Computed values

We ran MS-B86bl on the (110) surface of NbIr4Al5 [P4/mmm] (8.4 Å film) and found that its density of states within about 0.2 eV of the Fermi level is 0.431 states/eV per atom.
We ran HSE on the (0 1 0) surface of monoclinic Ba2CN2Br2 [No. 12] (6.9 Å film) and found that its electron affinity is 1.35 eV.
When iron on the nickel site in monoclinic NiBiF5 [No. 15] (1 in 4) is calculated with HSE (remark: not the ground state; doubtful), the calculated widest gap near the Fermi level is 3.069 eV.
We ran HSE on the (1 0 1) surface of tetragonal SrRhGa [No. 129] (11.2 Å film) and found that its work function is 3.75 eV.
When the (1 0 0) surface of orthorhombic Au2Zn3 [No. 43] (6.9 Å film) is calculated with r²SCAN+D4, the density of states within about 0.2 eV of the Fermi level is 0.225 states/eV per atom.
When Ti2Co2Al [P4/mbm] is calculated with r²SCAN, the lattice constant a is 6.798 Å, the lattice constant c is 2.918 Å, the density is 5.925 g/cm³, the mean distance to the nearest neighbour is 2.467 Å and the shortest distance between two atoms is 2.421 Å.
When chlorine on the oxygen site in tetragonal Y2BiO2 [No. 139] (1 in 10) is calculated with r²SCAN, the substitution energy is 4.22 eV.
We ran HSE on monoclinic In3Ga5P8 [No. 8] and found that its calculated widest gap near the Fermi level is 1.696 eV and its calculated gap between filled and empty levels is 1.696 eV.
We ran r²SCAN+rVV10 on cadmium on the vanadium site in hexagonal V2Cl3Br3 [No. 189] (1 in 6) (remark: doubtful: it includes the strain energy of another functional's geometry) and found that its substitution energy is 2.10 eV.
When trigonal Ru5Co3 [No. 156] is calculated with r²SCAN, the density of states within about 0.4 eV of the Fermi level is 0.938 states/eV per atom, the spin polarisation near the Fermi level is -11.65 % and the largest spin moment on one atom is 1.943 μB.
We ran GGA-PBEsol on a thin (11-20)-oriented layer of PdAuCuSn2 (about 9 Å thick (on the ordered crystal's own axes)) and found that its calculated band gap is 0.00 eV.
We ran r²SCAN+D3(BJ)-ATM on oxygen on the nitrogen site in a sheet of AlB2N3 (16.7% O) and found that its net spin moment of the cell is 1 μB and its largest spin moment on one atom is 0.119 μB.
We ran HSE on monoclinic CdSbTe2Cl [No. 12] and found that its lattice constant a is 14.64 Å, its lattice constant b is 4.194 Å, its lattice constant c is 10.56 Å, its density is 5.393 g/cm³, its mean distance to the nearest neighbour is 2.807 Å and its β of the conventional cell is 94.66 °.
When mercury on the aluminum site in beta-Mn-type Mo3Al2C (1 in 8) is calculated with HSE, the density of states within about 0.4 eV of the Fermi level is 0.460 states/eV per atom.
When the (1 0 0) surface of tetragonal WPd3 [No. 139] (5.8 Å film) is calculated with r²SCAN, the work function is 4.79 eV.
When P substituting for V in NdVO4 [I41/amd] (1 in 6) is calculated with GGA-PBEsol (remark: doubtful), the density of states within about 0.4 eV of the Fermi level is 0.883 states/eV per atom.
We ran SevenNet-0 (machine-learned potential) on orthorhombic Zr4NiPd3Bi4 [No. 42] (remark: doubtful: it includes the strain energy of another functional's geometry) and found that its formation energy is -0.40 eV per atom.
When a neutral zinc-site vacancy in monoclinic Zn2Sn2P3Sb [No. 5] (32-atom cell) is calculated with GW (G0W0 from r²SCAN), the calculated widest gap near the Fermi level is 0.420 eV and the calculated gap between filled and empty levels is 0.420 eV.
When the (1 0 0) surface of tetragonal SrRh2Sn2 [No. 139] (6.6 Å film) is calculated with HSE (remark: doubtful: it includes the strain energy of another functional's geometry), the surface energy is 1.17 J/m².
We ran GGA-PBEsol on the (1 1 0) surface of orthorhombic Ga3PAs2 [No. 20] (10.6 Å film) and found that its surface energy is 1.04 J/m².
We ran GGA-PBEsol on a neutral Ti vacancy in TiCu2Sb [P4/mmm] (32-atom cell) and found that its density of states within about 0.4 eV of the Fermi level is 0.528 states/eV per atom.
When the (11-20) surface of rhombohedral CuGeAsS [No. 160] (9.6 Å film) is calculated with optB86b-vdW (remark: doubtful: it includes the strain energy of another functional's geometry), the surface energy is 0.73 J/m².
When neutral antisite antimony on the gallium sublattice (next to 2 As and 2 Sb) in tetragonal Ga4AsSb3 [No. 115] (32-atom cell, from the pure elements) is calculated with r²SCAN+D3(BJ), the formation energy is 2.13 eV.
In the lab, TaCo3 (Pm-3m) shows a volume of 12.36 Å³/atom (diffraction). We ran PET-OMat-S (machine-learned potential) on L12 TaCo3 [No. 221] and found that its volume is 12.0 Å³ per atom.